{"compound": "hexagonal TiSSe", "space_group": "P6₃mc, hexagonal", "system": "nanosheet, 1-layer slab", "method": "PBE+D3(BJ)", "computed smallest direct gap [eV]": 0.843}
{"compound": "trigonal zinc silicon nitride(11-20)", "space_group": "P3m1, trigonal", "system": "slab thickness = 7.7 Å", "method": "PBE", "computed smallest direct gap [eV]": 1.042}
{"compound": "gallium(III) phosphide(110)", "system": "slab thickness = 17.5 Å", "method": "rSCAN", "computed smallest direct gap [eV]": 2.032, "measured": "bulk GaP (F-43m): smallest direct gap 2.77 eV (E0 transition)"}
{"compound": "trigonal Al₃P₂As", "space_group": "P3m1, trigonal", "method": "HSE06@PBE", "computed smallest direct gap [eV]": 3.228}
{"compound": "trigonal Al₃PAs₂(11-20)", "space_group": "P3m1, trigonal", "system": "slab thickness = 4.0 Å", "method": "PBE", "computed smallest direct gap [eV]": 2.215}
{"compound": "monoclinic GeSiO₄(100)", "space_group": "P2₁, monoclinic", "system": "slab thickness = 4.4 Å", "method": "PBE0@PBE", "computed smallest direct gap [eV]": 7.083}
{"compound": "trigonal Cd₂MgO₃", "space_group": "P3m1, trigonal", "method": "HSE06@PBE", "computed smallest direct gap [eV]": 1.579}
{"compound": "AgP2BiSe6", "space_group": "R-3", "system": "sheet, 1 layer", "method": "PBE+D3(BJ)", "computed smallest direct gap [eV]": 1.556, "measured": "bulk AgP2BiSe6 (R-3): smallest direct gap 1.67 eV (20 K, micro-thermoreflectance)"}
{"compound": "monoclinic GaIn₅Se₆", "space_group": "Cm, monoclinic", "system": "nanosheet, 2 monolayers", "method": "PBE+D3(BJ)", "computed smallest direct gap [eV]": 1.120}
{"compound": "Mg2PBr", "space_group": "R3m", "method": "PBE0@PBE", "computed smallest direct gap [eV]": 1.847}
{"compound": "trigonal Be₂CaAs₂(11-20)", "space_group": "P-3m1, trigonal", "system": "slab thickness = 5.7 Å", "method": "LDA", "computed smallest direct gap [eV]": 1.096}
{"compound": "rutile stannic oxide", "method": "HSE06@PBE", "computed smallest direct gap [eV]": 2.385, "measured": "band gap 3.5 eV (rutile)"}